GGA-PBE run on Rb₂AgVSe₄ (Fddd, #70) finished: average volume per atom = 32.8 Å³/atom; vs experiment: volume 30.71 Å³/atom (diffraction)
r2SCAN+U+rVV10 run on CoICl (I2₁2₁2₁, #24) finished: average volume per atom = 31.3 Å³/atom
GGA-PBE run on NaBO₂ (Fd3̄m, #227) finished: average volume per atom = 9.8 Å³/atom; vs experiment: NaBO2 (R-3c): volume 11.08 Å³/atom (diffraction)
r²SCAN run on TiW4C5 (R3m) finished: average volume per atom = 10.4 Å³/atom
GGA-PBE run on La₄O₃N₂ (Cmcm, #63) finished: average volume per atom = 17.9 Å³/atom
r2SCAN+U run on NaAlCrF₆ (P4₂nm, #102) finished: average volume per atom = 11.7 Å³/atom
r²SCAN run on Ta₃Os (P4/mmm, #123) finished: average volume per atom = 16.9 Å³/atom
r²SCAN run on Sc₂Zr₃Ga₃ (P6₃/mcm, #193), spin polarisation off finished: average volume per atom = 20.4 Å³/atom
r²SCAN run on La₈Ni₂Sb₅ (P1, #1) finished: average volume per atom = 30.7 Å³/atom
r²SCAN run on ZrFe4Ru (F-43m) finished: average volume per atom = 13.8 Å³/atom
r2SCAN+U run on Co₂F₇ (Cmcm, #63) finished: average volume per atom = 12.7 Å³/atom
GGA-PBE run on TbSF (Pnma) finished: average volume per atom = 17.2 Å³/atom; vs experiment: TbSF (P4/nmm): volume 16.55 Å³/atom (diffraction)
r²SCAN run on Zr2CS MAX phase (P63/mmc) finished: average volume per atom = 15.5 Å³/atom; vs experiment: volume 15.12 Å³/atom (diffraction)
r²SCAN run on Pd2ZrSn (Fm-3m) finished: average volume per atom = 17.9 Å³/atom
r²SCAN run on Li₂TiN₂ (P3̄m1, #164) finished: average volume per atom = 8.7 Å³/atom
GGA-PBE run on Pa₅U₂N₁₂ (P1̄, #2) finished: average volume per atom = 14.5 Å³/atom
r²SCAN run on K3VO4 (P213) finished: average volume per atom = 17.7 Å³/atom; vs experiment: K3VO4 (I-42m): volume 17.82 Å³/atom (diffraction)
r²SCAN run on CeZnAsN (R-3m) finished: average volume per atom = 18.2 Å³/atom
r²SCAN run on Mn₉Al (Pmc2₁, #26) finished: average volume per atom = 14.6 Å³/atom
r²SCAN run on Sr₂ZrCl₈ (P1̄, #2) finished: average volume per atom = 29.4 Å³/atom
GGA-PBE run on YFe₇Al₅ (Imm2, #44) finished: average volume per atom = 13.9 Å³/atom
HSE06+D3 run on spinel ZnSc₂S₄ finished: average volume per atom = 19.9 Å³/atom
r²SCAN run on Ti₃Ta₅V₁₆ (P4̄3m, #215) finished: average volume per atom = 14.8 Å³/atom
r²SCAN run on Ca₂NiGe₂ (C2/c, #15), spin polarisation off finished: average volume per atom = 20.9 Å³/atom